Within r²SCAN+rVV10, O$_{5}$STe in P-1 is found to have a volume of 13 A^3/atom.
Within r2SCAN meta-GGA, GdGe28NaS24Se6 in P-1 is found to have a volume of 24 A^3/atom.
Within r²SCAN+rVV10, Sc2NiSi in Fm-3m is found to have a volume of 16 A^3/atom.
Within r²SCAN+rVV10, Li2PbTeO6 in Pnn2 is found to have a volume of 11 A^3/atom.
Within HSEsol, Ag$_{8}$IIn$_{8}$S$_{7}$SbTe$_{7}$ in P1 is found to have a volume of 29 A^3/atom.
Ni4CuGa3 in Im-3m was studied in r2SCAN meta-GGA, where its volume equals 12 A^3/atom.
Within HSE06 hybrid DFT, Cs$_{3}$KO$_{4}$STe in Pmc2$_{1}$ is found to have a volume of 29 A^3/atom.
FeNiO$_{6}$Ti$_{2}$ in P-1 was studied in r²SCAN+U, where its volume equals 10 A^3/atom.
AgCNb$_{2}$ in P-3m1 was studied in r2SCAN meta-GGA, where its volume equals 15 A^3/atom.
BiFeNiS$_{2}$Sb in P2$_{1}$ was studied in r²SCAN+rVV10, where its volume equals 18 A^3/atom.
LaSe$_{3}$Y in Cmcm was studied in r²SCAN+rVV10, where its volume equals 27 A^3/atom.
Within r²SCAN+rVV10, PtTe$_{2}$ in P-3m1 is found to have a volume of 25 A^3/atom. In experiments on it, the volume is 24.43 Å³/atom (diffraction).
Ge$_{2}$Ir in Cmce was studied in r2SCAN meta-GGA, where its volume equals 16 A^3/atom.
Within r2SCAN meta-GGA, O$_{6}$Sc$_{2}$W in Pbcn is found to have a volume of 12 A^3/atom.
Within HSE06+D3, AlLiRb2As2 in Cmce is found to have a volume of 24 A^3/atom.
Hf$_{11}$N$_{24}$WY$_{12}$ in P-3m1 was studied in r2SCAN meta-GGA, where its volume equals 13 A^3/atom.
BeMgTe$_{2}$ in Pna2$_{1}$ was studied in r²SCAN+rVV10, where its volume equals 28 A^3/atom.
Within r2SCAN meta-GGA, AlTiNbO6 in I4 is found to have a volume of 13 A^3/atom.
Bi$_{2}$CaZr in P-3m1 was studied in r²SCAN+rVV10, where its volume equals 30 A^3/atom.
Nb2PdS6 in C2/m was studied in r²SCAN+rVV10, where its volume equals 19 A^3/atom.
Within r²SCAN+rVV10, AsN$_{35}$Sb$_{4}$ in P1 is found to have a volume of 15 A^3/atom.
Within r2SCAN meta-GGA, Ni$_{18}$Sb$_{17}$Si in Cm is found to have a volume of 17 A^3/atom.
Within r2SCAN meta-GGA, Cu$_{9}$In$_{2}$Sr in P4/mbm is found to have a volume of 15 A^3/atom.
InLiN in P6$_{3}$/mmc was studied in r2SCAN meta-GGA, where its volume equals 13 A^3/atom.